Calculated properties

MoSeTe [R3m]
functional: LDA
remark: doubtful: it includes the strain energy of another functional's geometry
formation energy: -0.49 eV/atom

CsRbY2Cd2N4 [P222]
functional: optB88-vdW
formation energy: -0.57 eV/atom

NbGeSb [P4/nmm]
functional: PET-OMat-S (machine-learned potential)
formation energy: -0.33 eV/atom

indium gallium aluminum nitride InGaAlN3 [P2_1]
functional: rev-vdW-DF2
formation energy: -0.74 eV/atom

Ga10SbP7As2 [Pm]
functional: GGA-PBEsol
formation energy: -0.33 eV/atom

MoReS4 [C2/m], sheet, 1 layer
functional: PBE+D3(BJ)
formation energy: -0.60 eV/atom

rock-salt ZrN [Fm-3m]
functional: revPBE
remark: doubtful: it includes the strain energy of another functional's geometry
formation energy: -1.58 eV/atom
measured: formation enthalpy = -365.3 kJ/mol (298 K, NIST-JANAF thermochemical tables)

orthorhombic PdS2 [Pbca], sheet, 1 layer
functional: rev-vdW-DF2
remark: doubtful: it includes the strain energy of another functional's geometry
formation energy: -0.25 eV/atom

ordered Si0.5Sn0.125Ge0.375 [P-43m]
functional: PET-OMAD-S (machine-learned potential)
formation energy: 0.07 eV/atom

GaAl3B2P6 [Cm]
functional: r2SCAN+rVV10
remark: doubtful: it includes the strain energy of another functional's geometry
formation energy: -0.41 eV/atom

TaNbRu2 [P4/mmm]
functional: optB86b-vdW
remark: doubtful: it includes the strain energy of another functional's geometry
formation energy: -0.25 eV/atom

cobalt phosphide CoP [Pnma]
functional: GGA-PBE
remark: doubtful: it includes the strain energy of another functional's geometry
formation energy: -0.59 eV/atom
measured: formation enthalpy = -146 kJ/mol (298 K)

Pt2SSe2Te [P3m1]
functional: SevenNet-0 (machine-learned potential)
remark: doubtful: it includes the strain energy of another functional's geometry
formation energy: -0.33 eV/atom

sodium silver lithium sulfide Na3AgLi4S4 [P-43m]
functional: SevenNet-0 (machine-learned potential)
formation energy: -1.02 eV/atom

NaLiSr6Ir2O12 [R32]
functional: PW91
remark: doubtful: it includes the strain energy of another functional's geometry
formation energy: -2.19 eV/atom

ordered NiP0.5As0.5 [P-6m2]
functional: GGA-PBEsol
formation energy: -0.39 eV/atom